Compound	Space group	Case	Functional	Remark	Highest optical phonon frequency at Γ [cm-1]	experimental value
YZn2Ge	P4/mmm	+0.8% biaxial strain in the (001) plane	DFT-PBEsol	without LO-TO splitting	219	-
zinc-blende ZnSe	F-43m	-	DFT-PBEsol	without LO-TO splitting	209	highest zone-centre phonon = 205 cm⁻¹ (zinc blende, powder, 300 K, Raman scattering)
TlMgInCl₆	#149	-	DFT-PBEsol	without LO-TO splitting	287	-
MgTiZn	#129	-	MACE-MPA-0 (machine-learned potential)	doubtful: it relaxed to a cell whose proportions differ from the given one's by over 8%; without LO-TO splitting	246	-
MgZn5Se4Te2	P31m	-	DFT-PBEsol	without LO-TO splitting	263	-
Nb2VMn	Fm-3m	-	DFT-PBEsol	without LO-TO splitting	273	-
TiTa₂Nb₃	#123	uniaxial strain ∥ [110]: -1.5%	DFT-PBEsol	without LO-TO splitting	210	-
Li₂CdSiSe₄	#82	uniaxial strain ∥ [100]: -1.6%	DFT (r2SCAN)	without LO-TO splitting	412	-